Simulation summary

Crystal & Space group & Functional & Remark & Result & observed \\
\hline
SbVCl4I4 & Pmmm & PBE+D3(BJ) & - & volume per atom 30.2 Å³/atom & - \\
NaCl-type CuO & - & DFT (PBE) & without LO-TO splitting & ω_max(Γ) 348 cm⁻¹ & CuO (monoclinic tenorite, C2/c): highest zone-centre phonon = 633.5 cm⁻¹ (powder, in situ Raman) \\